{"compound": "YScIn2N4", "space_group": "Cm", "system": "+4.5% shear strain between [001] and [010]", "method": "GW (G0W0@PBE)", "computed VBM–CBM gap [eV]": 1.66}
{"compound": "trigonal VPt₃Se₈", "space_group": "P-3m1, #164", "system": "uniaxially strained by +2% along [1-100], zero transverse strain", "method": "optB86b-vdW", "electronic DOS in a window of about ±0.4 eV centered on the Fermi energy [states/eV per atom]": 0.394, "spin polarisation of the electronic states near the Fermi level [%]": 42.23, "highest spin magnetic moment among all atomic sites [μ_B]": 1.628}
{"compound": "orthorhombic HfSn₂GeO₈", "space_group": "Cmm2, #35", "system": "uniaxially strained by +3% along [100], zero transverse strain", "method": "r2SCAN meta-GGA", "computed direct gap Eg,dir [eV]": 2.387}
{"compound": "tetragonal PrBiSe₂Cl₂", "space_group": "P4mm, #99", "method": "PBE+D3(BJ)", "mean atomic volume [Å3/atom]": 24.3}
{"compound": "zinc blende cupric oxide", "method": "r2SCAN meta-GGA", "electronic DOS in a window of about ±0.2 eV centered on the Fermi energy [states/eV per atom]": 1.132, "Fermi-surface average of vF [10⁵ m/s]": 2.868, "ΔE relative to P42/mmc [meV atom⁻¹]": 181.0}
{"compound": "orthorhombic HfZr₂Ni₃Al₃", "space_group": "Amm2, #38", "system": "(001) biaxial strain, ε∥ = +2.25%, ε⊥ = 0", "method": "DFT (PBEsol)", "⟨dNN⟩ [Å]": 2.580, "shortest Al–neighbor distance in the first coordination shell [Å]": 2.461, "longest Al bond length in the first coordination shell [Å]": 3.043}
{"compound": "cubic strontium zirconate", "system": "(111) in-plane biaxial strain of +3%", "method": "AM05", "computed direct gap Eg,dir [eV]": 3.168}
{"compound": "trigonal ordered MoSe₁.₅Te₀.₅", "space_group": "P3m1, #156", "method": "PBE+D3(BJ)", "E_f [eV per atom]": -0.56}
{"compound": "hexagonal ordered W₀.₅Mo₀.₅N", "space_group": "P6₃/mmc, #194", "method": "DFT (PBEsol)", "electronic DOS in a window of about ±0.2 eV centered on the Fermi energy [states/eV per atom]": 0.354}
{"compound": "monoclinic ZrTaNbN₃", "space_group": "C2/c, #15", "method": "DFT (PBE)", "mean atomic volume [Å3/atom]": 11.3}
{"compound": "CrAsS₄", "system": "atomically thin sheet, in-plane εxx = εyy = +2.25%", "method": "DFT (PBE)", "remark": "not the ground state", "conduction band minimum below the vacuum level [eV]": 5.38}
{"compound": "orthorhombic ordered Sn₀.₅Si₀.₅O₂", "space_group": "Cmmm, #65", "method": "BLYP", "mean atomic volume [Å3/atom]": 10.5}
{"compound": "tetragonal LiNd₂AgP₄", "space_group": "P-4m2, #115", "method": "DFT (PBE)", "ρ_calc [g/cm3]": 5.762, "⟨dNN⟩ [Å]": 2.699, "unit-cell parameter a [Å]": 3.830, "unit cell dimension c [Å]": 10.36, "mean distance d_avg of the 8 nearest atoms from the P site [Å]": 2.808}
{"compound": "monoclinic Rh₂NiCu₂Al₅", "space_group": "C2/m, #12", "system": "uniaxial [010] strain of +0.8%", "method": "DFT (PBEsol)", "unit-cell parameter a [Å]": 11.54, "lattice parameter b [Å]": 4.040, "unit cell dimension c [Å]": 6.970, "ρ_calc [g/cm3]": 6.349, "⟨dNN⟩ [Å]": 2.458, "shortest Rh–neighbor distance in the first coordination shell [Å]": 2.521}
{"compound": "niobium dioxide", "system": "atomically thin sheet, in-plane εxx = εyy = +1%", "method": "MS2", "work function Φ [eV]": 7.01}
{"compound": "D03 Fe₃Ga", "system": "ferromagnetic", "method": "DFT (PBEsol)", "unit-cell parameter a [Å]": 5.668, "ρ_calc [g/cm3]": 8.652, "⟨dNN⟩ [Å]": 2.455, "measured": "Fe3Ga (Fm-3m): a = 5.812 Å"}